Crystal & Space group & System & Functional & Remark & Highest phonon wavenumber at q = 0 (without LO–TO splitting) [cm^-1] & observed \\
\hline
HfCu & P4/nmm, No. 129 & - & HSE06 & without LO-TO splitting & 174 & - \\
TaTe$_2$H & R3m, No. 160 & - & optB88-vdW & without LO-TO splitting & 854 & - \\
Cd3ZnSe3Te & Pm & -2.4% biaxial strain in the (010) plane & GGA-PBEsol & without LO-TO splitting & 224 & - \\
AgCuIn$_2$ & I4/mmm, No. 139 & - & GGA-PBEsol & without LO-TO splitting & 140 & - \\
VPd$_7$ & Fm$\bar{3}$m, No. 225 & - & HISS & without LO-TO splitting & 219 & - \\
TiWCr$_2$ & Fm$\bar{3}$m, No. 225 & - & LDA & without LO-TO splitting & 318 & - \\
Mg$_2$Sb$_2$O$_7$ & C2/m, No. 12 & - & MACE-MPA-0 (machine-learned potential) & without LO-TO splitting & 884 & - \\
B2 CoSi & - & shear strain of +2.25% between the [001] and [110] directions & PET-OMat-S (machine-learned potential) & without LO-TO splitting & 290 & unstrained CoSi (B20 cubic, P213): highest zone-centre phonon 423.4 cm⁻¹ (single crystal, 40 K, inelastic neutron scattering) \\
CaCdSn & P6$_3$mc, No. 186 & - & MACE-MPA-0 (machine-learned potential) & without LO-TO splitting & 176 & - \\
Zn$_2$Cd$_2$Se$_3$Te & Pm, No. 6 & - & GGA-PBEsol & without LO-TO splitting & 203 & - \\
InGa$_3$N$_3$Sb & Pm, No. 6 & - & HSE06 & without LO-TO splitting & 739 & - \\
L12 TiAl3 & Pm-3m & +1% biaxial strain in the (001) plane & WC & without LO-TO splitting & 346 & - \\
Hf2TaNbGe2 & Immm & - & PET-OMAD-S (machine-learned potential) & without LO-TO splitting & 260 & - \\
Hg$_2$SnSiBi$_4$ & I$\bar{4}$, No. 82 & - & r²SCAN & without LO-TO splitting & 276 & - \\
BaY2S2Se2 & Cccm & on the lattice of BaIn2S2Se2 & r²SCAN & without LO-TO splitting & 368 & - \\
Ba$_2$LaSbO$_6$ & Fm$\bar{3}$m, No. 225 & using the Ba$_2$YSbO$_6$ cell parameters & r²SCAN & without LO-TO splitting & 845 & - \\